Calculations on As substituting for Se in Mg4SeTe3 [R3m] (1 in 4) with DFT (r2SCAN) yield a lattice constant a of 4.496 Å, a lattice constant c of 43.65 Å, a mean distance from the doped site to its 4 nearest neighbours of 2.677 Å and a change in volume per atom of 0.334 %. With DFT-PBEsol, we obtain for Ge substituting for Fe in ε-FeSi [P213] (1 in 16) a lattice constant a of 4.430 Å, a mean distance from the doped site to its 13 nearest neighbours of 2.587 Å and a change in volume per atom of 1.803 %. Calculations on a Zn substitutional on Sn (ZnSn) in intermetallic ScPt₂Sn [No. 194] (1 in 8) with DFT (r2SCAN) yield a lattice constant a of 4.427 Å, a lattice constant c of 8.701 Å, a mean distance from the doped site to its 6 nearest neighbours of 2.615 Å and a change in volume per atom of -1.033 %. Calculations on Al1 As1 Ga1 P1 [No. 156] with hybrid DFT (HSE06) yield a lattice constant a of 3.930 Å, a lattice constant c of 6.465 Å, a density of 3.890 g/cm³, a mean distance to the nearest neighbour of 2.394 Å and a shortest distance between two atoms of 2.378 Å. With DFT (r2SCAN), we obtain for In substituting for Mg in Mg2Sc2Au3Zn [P-4m2] (1 in 8) a lattice constant a of 4.692 Å, a lattice constant c of 6.629 Å, a mean distance from the doped site to its 8 nearest neighbours of 2.945 Å and a change in volume per atom of 0.466 %. With DFT-PBEsol, we obtain for intermetallic FePd₉Sn₂ [No. 123] a lattice constant a of 3.937 Å and a lattice constant c of 11.72 Å. With hybrid DFT (HSE06), we obtain for Bi2O2Se [I4/mmm] a lattice constant a of 3.876 Å, a lattice constant c of 12.24 Å, a density of 9.552 g/cm³, a mean distance to the nearest neighbour of 2.503 Å and a mean distance from Bi to its 4 nearest neighbours of 2.308 Å. In experiments on Bi2O2Se (I4/mmm), a = 3.88, c = 12.16 Å (tetragonal layered). Calculations on Se substituting for S (site 2 of 2) in Y6As2PS3 [P-1] (1 in 9) with DFT (r2SCAN) yield a lattice constant a of 4.012 Å, a lattice constant b of 8.018 Å, a lattice constant c of 8.966 Å, a mean distance from the doped site to its 6 nearest neighbours of 2.895 Å and a change in volume per atom of 0.732 %.